Computed values

Crystal	Symmetry	System	Functional	Remark	Result	experiment
ZnBe2Te3	Imm2	-	HSE06	-	cell volume per atom 24.4 A^3/atom	-
ordered Cs0.5Li3.5P2O7	P-1	-	HSE06	-	calculated band gap 7.27 eV	-
Ti16Sn8O47Te	Cm	-	r2SCANh	-	calculated Eg (with SOC) 1.37 eV; theoretical density 5.42 g/cm³; decomposition energy ΔEd (compound minus competing phases) 130 meV atom⁻¹	-
Ga2S3 (0001)	R-3m	-	r2SCAN+D4	-	E_surf 0.14 J m-2	-
FeAl4	Im-3m	-	r2SCAN	-	shear modulus μ 57 GPa; Young's modulus (Y) 141 GPa	-
Li3PS4	Pmn21	(230) surface	r2SCAN	-	E_surf 0.28 J m-2	-
LaBi3Te6	P21/m	-	r2SCAN+rVV10	with spin-orbit coupling	decomposition energy ΔEd (compound minus competing phases) 31 meV atom⁻¹	-
BaSrInSbO6	F-43m	-	r2SCAN	-	shear modulus μ 88 GPa; Young's modulus (Y) 221 GPa	-
1T-ZrS2	P-3m1	-	DD-RSH-CAM with spin-orbit coupling	-	calculated band gap 1.84 eV	band gap 1.68 eV (1T octahedral layered)
YBiTe3	R3m	-	r2SCAN+rVV10	-	cell volume per atom 34.6 A^3/atom	-
K2SrSnTe4	P21212	-	HSE06	-	calculated Eg^dir 1.58 eV; calculated Eg (with SOC) 1.50 eV	-
Bi2CdTiO6	R3	-	r2SCAN	-	theoretical density 8.09 g/cm³; decomposition energy ΔEd (compound minus competing phases) 28 meV atom⁻¹; cohesion energy 4.63 eV per atom	-
Mg2ZnSeS2 (1 0 0)	Cmc21	-	r2SCAN	-	E_surf 0.49 J m-2	-
MgFe2PdO6	R3	-	HSE06	-	calculated band gap 2.70 eV	-
ScGaO3	P63cm	-	DD-RSH-CAM with spin-orbit coupling	-	calculated band gap 6.18 eV	-
Y2CuGe3	Fmmm	-	PBEsol	-	formation energy per atom -0.74 eV per atom	-
Y2CH2	P-3m1	-	r2SCAN+rVV10	-	formation energy per atom -0.70 eV per atom	-
Na2GeTeO6	R3	-	derived from HSE06, and from the study of self-trapping (r2SCAN, with the carrier's self-interaction removed), with any spin-orbit correction	-	calculated energy gap, corrected for any spin-orbit coupling, minus the depth of the self-trapped hole (STH) state measured from the VBM 2.20 eV	-
Li2SnN2	P-3m1	-	HSE06	-	calculated Eg^dir 3.51 eV; calculated Eg (with SOC) 3.24 eV	-
RhGaGe	P21/m	-	r2SCAN	-	formation energy per atom -0.34 eV per atom	-
Sc4Te3S2	C2/m	-	r2SCAN	-	magnetic moment per atom 0.00 μB/atom	-
Zr6CN2	P42/mnm	-	r2SCAN	-	shear modulus μ 99 GPa; Young's modulus (Y) 251 GPa	-
Er3NiSn2	Pnma	-	r2SCAN+rVV10	-	theoretical density 9.11 g/cm³; decomposition energy ΔEd (compound minus competing phases) 20 meV atom⁻¹; electronic DOS g(EF) 0.53 per eV per atom	-
K2ZnSnTe4 (1 1 0)	I-42m	-	r2SCAN+rVV10	-	E_surf 0.31 J m-2	-
Ba4SnS5	I4	-	HSE06	-	calculated band gap 2.53 eV	-
paraguanajuatite (Bi2Se3)	-	-	HSE06	-	calculated band gap 0.88 eV	band gap 0.27 eV (tetradymite, 298 K)
Zr5CuBi3 (0001)	P63/mcm	-	r2SCAN	-	work function 3.33 eV	-
PbIn2O5	Cmcm	neutral missing oxygen atom (VO)	r2SCAN	-	total magnetic moment change ΔM upon vacancy formation 0.00 Bohr magnetons	-
ScIn	P4/mmm	-	r2SCAN+rVV10	-	calculated band gap 0.00 eV	-
Hf2TiN	P63/mmc	-	r2SCAN	-	surface energy weighted by Wulff facet area fractions 2.02 J m-2; Wulff area fraction of the main facet family 37 %; flatness of the crystal's equilibrium form 1; elongation of the equilibrium crystal habit 1.1; particle sphericity from the Wulff construction 0.95; E_f of a 5 nm nanoparticle -0.682 eV per atom	-
ordered GaAs0.75P0.25	P-43m	gallium-site zinc (ZnGa)	derived from HSE06 and from a hydrogen-like model (on r2SCAN's band mass)	-	depth of the dopant acceptor level from the nearest band edge 0.04 eV	-
AuSO4	Pbca	-	r2SCAN+rVV10	-	cell volume per atom 14.4 A^3/atom	volume 14.71 Å³/atom (diffraction)